Calculated properties

Ti2NiSn in Ama2
functional: DFT (PBE)
formation energy per atom: -0.26 eV atom⁻¹

FeSi in No. 225
functional: HSE06 hybrid DFT
remark: not the ground state
maximum local spin moment: 2.961 Bohr magnetons

B3 AlP, (110) in-plane biaxial strain of +0.5%
functional: GW (G₀W₀@PBE)
computed E_gap: 2.30 eV
measured: unstrained AlP (zincblende, F-43m): band gap = 2.45 eV (298 K, indirect)

InN
functional: GFN1-xTB (tight binding)
volume per atom: 17.4 Å³/atom
measured: volume = 15.39 Å³/atom (diffraction)

Sn3Pd5Au4 in No. 156
functional: DFT (PBEsol)
volume per atom: 16.9 Å³/atom

In2BP2As in No. 44
functional: HSE06@PBE
computed E_gap: 0.96 eV

Ti2CN in No. 166
functional: r²SCAN+rVV10
electronic density of states near the Fermi level (within about 0.2 eV): 0.317 states/eV per atom
avg. Fermi velocity v_F: 6.277 10⁵ m/s

AlBNP in R3m
functional: DFT (PBEsol)
formation energy per atom: -0.82 eV atom⁻¹

AlAgC2O6 in No. 148
functional: MACE-MPA-0 (machine-learned potential)
lowest optical phonon frequency at Γ (imaginary shown as negative): 84.08 cm-1

α-quartz SiO2 in No. 154, P = 10 GPa
functional: Tersoff (force field)
volume per atom: 12.2 Å³/atom
measured: SiO2 (P3121) at ambient pressure: volume = 12.62 Å³/atom (diffraction)

ZrHf3O8 in No. 115
functional: r2SCAN meta-GGA
computed minimum direct energy gap: 4.952 eV

BiSbSe3, free-standing 2D crystal, biaxially strained in plane by +1.2%
functional: HSE06 hybrid DFT
computed minimum direct energy gap: 1.466 eV